* HfMoN in #129: PET-MAD-S 1.6 (machine-learned potential) (remark: without LO-TO splitting) highest Γ-point phonon frequency 592 cm-1
* SrCu2SiS4 in #121, biaxially strained by +3.6% in the (001) plane: HSE06 (remark: without LO-TO splitting) highest Γ-point phonon frequency 517 cm-1
* PbGe4C in #156: HSEsol (remark: without LO-TO splitting) highest Γ-point phonon frequency 674 cm-1
* SrLaPt2Zn2 in #164: PET-OMat-S (machine-learned potential) (remark: without LO-TO splitting) highest Γ-point phonon frequency 179 cm-1
* hexagonal ZrO in #189, shear strain of +5.4% between the [0001] and [1-100] directions: HSE06 (remark: without LO-TO splitting) highest Γ-point phonon frequency 550 cm-1
* Cd2Hg2SSe3 in #156: MACE-MPA-0 (machine-learned potential) (remark: without LO-TO splitting) highest Γ-point phonon frequency 242 cm-1
* 1T-PdSe2 in #164, at 10 gigapascals: PET-MAD-S 1.6 (machine-learned potential) (remark: without LO-TO splitting) highest Γ-point phonon frequency 252 cm-1 [measured: PdSe2 (orthorhombic puckered pentagonal layered, Pbca) at ambient pressure: highest zone-centre phonon 271.5 cm⁻¹ (300 K, Raman)]
* MgZn5S3Se3 in #156: PET-MAD-S 1.6+D3(BJ) (machine-learned potential) (remark: without LO-TO splitting) highest Γ-point phonon frequency 376 cm-1
* SrTiSb in #139, (110) plane strained biaxially by +1%, remaining dimensions unchanged: r²SCAN (remark: without LO-TO splitting) highest Γ-point phonon frequency 216 cm-1
* Sc3Zr2TiCo6 in #65, (001) plane strained biaxially by +2.4%, remaining dimensions unchanged: PET-OMat-S (machine-learned potential) (remark: without LO-TO splitting) highest Γ-point phonon frequency 276 cm-1
* MgPb2SnSe4 in #12: HSE06 (remark: without LO-TO splitting) highest Γ-point phonon frequency 192 cm-1
* AlSiP in #156, biaxially strained by -1.5% in the (0001) plane: PBEsol (remark: without LO-TO splitting) highest Γ-point phonon frequency 507 cm-1
* NbRuSi in #187, biaxially strained by +3% in the (10-10) plane: r²SCAN (remark: without LO-TO splitting) highest Γ-point phonon frequency 374 cm-1
* TiMo7 in #65: PBEsol (remark: without LO-TO splitting) highest Γ-point phonon frequency 302 cm-1
* Ta2WIr in #225: SevenNet-l3i5 (machine-learned potential) (remark: without LO-TO splitting) highest Γ-point phonon frequency 103 cm-1
* InAl2AsBi2 in #156: HSE06 (remark: without LO-TO splitting) highest Γ-point phonon frequency 308 cm-1
* RhPdZnAl in #99: SOGGA (remark: without LO-TO splitting) highest Γ-point phonon frequency 339 cm-1
* Sn3Ge2C in #119, uniaxially strained by +2% along [001]: r²SCAN (remark: without LO-TO splitting) highest Γ-point phonon frequency 453 cm-1
* W8Hg in #139, uniaxially strained by +3.6% along [001]: r²SCAN (remark: without LO-TO splitting) highest Γ-point phonon frequency 213 cm-1
* Sc2ZrPdPt2 in #15, biaxially strained by +2% in the (001) plane: PBEsol (remark: without LO-TO splitting) highest Γ-point phonon frequency 232 cm-1
* Ag2CuAl3 in #6: PBEsol (remark: without LO-TO splitting) highest Γ-point phonon frequency 344 cm-1
* SrCa2LaNi in #123, biaxially strained by -1.5% in the (100) plane: HSE06 (remark: without LO-TO splitting) highest Γ-point phonon frequency 193 cm-1
* Al2SiTe in #122, shear strain of +1.5% between the [001] and [100] directions: PBEsol (remark: without LO-TO splitting) highest Γ-point phonon frequency 464 cm-1
* L12 Pt3Ag: PBEsol (remark: without LO-TO splitting) highest Γ-point phonon frequency 205 cm-1